Calculated properties

At the GGA-PBEsol level, URhIn [P-62m] shows an average volume per atom of 20 Å³ per atom.
According to HSE06 hybrid DFT, AlGaIn2N4 [Imm2, No. 44] (under biaxial strain of +2% in the (001) plane, other dimensions fixed) has an average distance from each atom to its closest neighbor of 1.986 Å, a minimum first-shell distance around Al of 1.941 Å and a distance from Al to its farthest first-shell neighbor of 1.958 Å.
At the DFT-LDA level, AuV [Pm-3m, No. 221] shows an average volume per atom of 15 Å³ per atom.
According to GGA-PBEsol, Sc3O [P6322, No. 182] ((0001) in-plane biaxial strain of +0.5%) has an average DOS within approximately ±0.2 eV of the Fermi level of 1.408 states/eV per atom, an E_strain of 0.347 meV/atom and an average in-plane normal stress (+ tensile, − compressive) of 0.949 GPa.
According to SevenNet-l3i5 (machine-learned potential), villiaumite (sodium fluoride) ((001) in-plane biaxial strain of -0.8%) has an E_strain of 0.515 meV/atom and an average in-plane normal stress (+ tensile, − compressive) of -0.810 GPa.
At the DD-RSH-CAM level, C17H15NO4 [P1, No. 1] (at a pressure of 1.5 GPa) shows a theoretical direct gap E_g,dir of 4.936 eV.
At the PBEsol+D3 level, BiCd2SbO6 [R-3, No. 148] shows a m_h* (harmonic average over directions) of 1.686 m_e.
At the r2SCAN+D3(BJ) level, AlYCl6 [C2, No. 5] shows an average volume per atom of 26 Å³ per atom.
According to MACE-MPA-0 (machine-learned potential), zinc diarsenide (ZnAs2) [Pna21, No. 33] has a ΔE_f of -0.2 eV atom⁻¹. In the lab, ZnAs2 (P21/c) shows a formation enthalpy of -0.2543 eV/atom (emf of a molten-salt cell).
At the GGA-PBEsol level, Bi7O5F11 [C2, No. 5] shows a ΔE_f of -2.1 eV atom⁻¹.
At the rVV10 level, Sn6H16O4P2 [P-1] shows a lattice constant a of 5.218 Å, a b lattice parameter of 7.454 Å, a c lattice constant of 11.50 Å, a density ρ of 3.368 g cm⁻³ and an average distance from each atom to its closest neighbor of 1.581 Å.
At the HSE06 hybrid DFT level, ScLuH4F2 [I4/mmm, No. 139] shows an electron effective mass of 0.80 m_e.
According to r2SCAN meta-GGA, CaRhCl6 [R-3] (+2.25% shear strain between [0001] and [11-20]) has an average DOS within approximately ±0.2 eV of the Fermi level of 0.804 states/eV per atom, an E_strain of 0.745 meV/atom and a shear component of the stress tensor of 0.447 GPa.
At the GGA-PBEsol level, Bi2PtPdO8 [P2/m, No. 10] ((100) in-plane biaxial strain of -0.5%) shows a b lattice parameter of 6.636 Å and a c lattice constant of 4.819 Å.
According to HSE12s, SiSb4Te7 [P-3m1, No. 164] ((0001) in-plane biaxial strain of -2.4%) has a theoretical band-gap energy of 0.2 eV.
At the GGA-PBEsol level, SnCdPb3Te5 [R3m, No. 160] ((0001) in-plane biaxial strain of +0.8%) shows a m_h* (harmonic average over directions) of 0.172 m_e, an E_strain of 0.751 meV/atom and an average in-plane normal stress (+ tensile, − compressive) of 0.494 GPa.
According to PET-OMat-S (machine-learned potential), barium sulfide (BaS) [P63/mmc, No. 194] ([0001]–[11-20] shear strain: +2.25%) has an E_strain of 1.122 meV/atom and a shear component of the stress tensor of 0.486 GPa.
According to GGA-PBEsol, CaSiP2O8 [C2/c, No. 15] has an average volume per atom of 11 Å³ per atom.
At the HSE06 hybrid DFT level, Pb2Cu4SeSTe4 [Cm, No. 8] shows an average volume per atom of 27 Å³ per atom.
At the SevenNet-0 (machine-learned potential) level, PdUGe [P-62m, No. 189] shows a compression modulus of 104 GPa.
At the HSE06+BSE level, potassium niobate (KNbO3) [Pm-3m, No. 221] (uniaxially strained by +3% along [001], zero transverse strain) shows a reflectance at 589 nm of 21.14 % and a refractive index at a wavelength of 589 nm of 2.702. Measurements on unstrained KNbO3 (Amm2) find a refractive index of 2.3.
At the PBEsol+DMFT level, Zn2Cu2Co2ZrHf [P-4m2, No. 115] shows a maximum dynamically screened moment of a d shell in the paramagnetic state of 0.535 Bohr magnetons, a maximum equal-time d-shell moment of 1.464 Bohr magnetons and a m*/m_band of 1.605.
At the r2SCAN meta-GGA level, HfAu2BaSe4 [I222, No. 23] shows a theoretical band-gap energy of 1.5 eV.
At the r2SCAN+rVV10 level, Y6Ag4AlGa [C2/m] (+0.8% biaxial strain in the (010) plane) shows an average DOS within approximately ±0.4 eV of the Fermi level of 0.730 states/eV per atom.